First-principles data

V2Sn3S8Se2 (P3m1); PBE+D3(BJ); density of states N(E) averaged over approximately E_F ± 0.4 eV: 0.426 states/eV per atom; spin polarisation in the vicinity of the Fermi level: 71.68 %; largest on-site spin moment: 1.230 Bohr magnetons
WS2 (tungsten disulfide) (P63/mmc), +2% uniaxial strain along [11-20]; LDA (remark: without LO-TO splitting); highest optical phonon frequency at Γ: 438 1/cm; vs lab value: WS2 (P63/mmc): highest zone-centre phonon 438 cm⁻¹ (at 300 K, by infrared reflectance, on a pressed pellet)
manganese gold gallium carbide Mn6AuGaC2 (P4/mmm), -0.5% biaxial strain in the (100) plane; SevenNet-l3i5 (machine-learned potential); E_strain: 0.510 meV atom⁻¹; average in-plane normal stress (+ tensile, − compressive): -1.373 GPa
scandium gallium aluminum nitride ScGa2AlN4 (P-42m), at 16 GPa; GW (G₀W₀@PBE); calculated band gap: 4.16 eV
Al2SeS, two-dimensional crystal; PET-OMAD-S (machine-learned potential); lowest zone-centre optic mode frequency (negative when imaginary): 63.66 1/cm
sodium chromium oxide Na4Cr5O12 (P-3); r²SCAN; largest on-site spin moment: 2.410 Bohr magnetons
MnP-type nickel monosilicide (Pnma), -1.5% biaxial strain in the (001) plane; PBEsol; cell volume per atom: 11.6 Å3/atom; vs lab value: unstrained NiSi (Pnma): volume 12.09 Å³/atom (diffraction)
SnGeSi (Cm); PBE; cell volume per atom: 26.4 Å3/atom
gallium scandium oxide GaScO3 (R32); RPBE (remark: doubtful); harmonic mean of the directional hole effective masses: 1.397 m_e
niobium molybdenum silicide NbMoSi (P-62m); PBE; formation energy per atom: -0.56 eV per atom
La2AsO2 (I4/mmm); r²SCAN; formation energy per atom: -2.96 eV per atom
Ti3Mo3Al2C4 (P-3m1); PET-MAD-S 1.6 (machine-learned potential) (remark: without LO-TO splitting); highest optical phonon frequency at Γ: 634 1/cm
platinum nickel oxide PtNiO4 (C2/m), -3% biaxial strain in the (100) plane, other dimensions held; PBE+D3(BJ); E_strain: 27.24 meV atom⁻¹; average in-plane normal stress (+ tensile, − compressive): -13.25 GPa
4H-silicon carbide, -0.75% biaxial strain in the (0001) plane; Vashishta (force field); E_strain: 1.675 meV atom⁻¹; average in-plane normal stress (+ tensile, − compressive): -3.535 GPa
magnesium zinc oxide Mg5Zn2O7 (C2/m), +1.5% uniaxial strain along [010]; HSE06@PBE; calculated band gap: 4.89 eV
layered alpha-lithium aluminate, +1.5% biaxial strain in the (0001) plane, other dimensions held; PBEsol; average nearest-neighbor distance ⟨d_NN⟩: 1.980 Å; shortest O nearest-neighbour distance: 1.931 Å; distance from oxygen to the furthest atom in its first coordination sphere: 2.126 Å